At the PBE+D3(BJ) level, indium gallium phosphide (InGaP2) [P3m1] shows a calculated lowest direct bandgap of 0.585 eV. Experiment gives Ga0.5In0.5P (alloy, F-43m) a band gap of 1.9 eV (298 K, direct, random alloy (disordered Ga/In)).
According to GW (G₀W₀@PBE), w-AlN (+1% biaxial strain in the (10-10) plane) has a calculated lowest direct bandgap of 5.513 eV. Experimentally, unstrained AlN (wurtzite, P63mc) has a band gap of 6.2 eV (300 K, direct).
At the PBEsol+D3 level, CuGaS2 [R3m] shows a calculated lowest direct bandgap of 0.476 eV. Measurements on CuGaS2 (I-42d) find a band gap of 2.5 eV (10 K, free-exciton photoluminescence).
According to LDA, MgZnO2 [P-4m2] has a calculated lowest direct bandgap of 1.773 eV. Experimentally, MgZnO2 (alloy, P63mc) has a band gap of 4.5 eV (film).
According to HSE03, K2Na2H4SeS3 [Cm] has a calculated lowest direct bandgap of 3.721 eV.
At the PBE level, monoclinic Na2CO3 (+2% biaxial strain in the (010) plane) shows a calculated lowest direct bandgap of 3.727 eV.
According to rVV10, MgGe2SiO5 [P3m1] (at 0.5 GPa) has a calculated lowest direct bandgap of 0.320 eV.
At the B3LYP level, potassium lead tin bromide (K2PbSnBr6) [P4/mmm] shows a calculated lowest direct bandgap of 1.893 eV.
At the r2SCAN0 level, GeSiO4 [Cmmm] (+2% uniaxial strain along [010]) shows a calculated lowest direct bandgap of 6.210 eV.
At the GLLB-SC level, Pb2Zn2S3Se [P3m1] (on the lattice of Cd2Zn2S3Se) shows a calculated lowest direct bandgap of 2.000 eV.
At the r2SCAN+rVV10 level, SnSi2O6 [C222] shows a calculated lowest direct bandgap of 3.727 eV.
At the PBE0 level, wurtzite AlP (+2% uniaxial strain along [1-100]) shows a calculated lowest direct bandgap of 3.735 eV. In the lab, unstrained AlP (zincblende, F-43m) shows a smallest direct gap of 3.62 eV (298 K).
According to optB88-vdW, In3GaTe2Se2 [F222] (+1.5% biaxial strain in the (010) plane, other dimensions held) (remark: doubtful: the gap is so narrow that the bands may be crossed or inverted) has a calculated lowest direct bandgap of 0.258 eV.
At the GW (G₀W₀@PBEsol) level, sinoite (Si2N2O) (-1.2% biaxial strain in the (001) plane) shows a calculated lowest direct bandgap of 7.277 eV.
At the LDA level, silver hydride (AgH) [P6_3mc] shows a calculated lowest direct bandgap of 1.899 eV.
According to HSE06, CdZn3S4 [P3m1] (+2% biaxial strain in the (0001) plane, other dimensions held) has a calculated lowest direct bandgap of 2.756 eV. Experiment gives Cd0.25Zn0.75S (alloy, P63mc) a band gap of 3.2 eV (film, optical absorption).